Compound & Space group & Case & Theory & Calculated minimum direct band gap [eV] & observed \\
\hline
rhombohedral ordered Ga₀.₈Al₀.₂P₀.₄As₀.₆ & R3m & - & HSE06 hybrid DFT & 1.962 & - \\
monoclinic Ge2 P3 Si1 & Cm & 2D sheet, 2 layers & HSE06@PBE & 1.571 & - \\
zincblende ZnS & F-43m & (110)-oriented surface, 7.6 Å film & HSE06+D3(BJ) & 3.723 & bulk ZnS (β, F-43m): band gap = 3.54 eV (300 K) \\
orthorhombic Ga1 In2 P3 & Imm2 & (010)-oriented surface, 12.1 Å film & HSE06@PBE & 1.910 & - \\
monoclinic Ga1 Nb1 S2 Se2 & Pm & 2D sheet, 2 layers & HSE03 & 0.198 & - \\
rutile SnO2 & P42/mnm & (100) surface, 12.1 Å film & HSE06@PBE & 3.104 & bulk SnO2 (rutile, P42/mnm): band gap = 3.59 eV \\
hexagonal S2 W1 & P6₃/mmc & 2D sheet, 2 layers & rev-vdW-DF2 & 1.887 & bulk S2 W1 (P63/mmc): smallest direct gap = 1.97 eV (spectroscopic ellipsometry) \\
monoclinic ordered In₀.₅Ga₀.₅Se & Cm & 2D sheet, 2 layers & HSE03 & 1.845 & - \\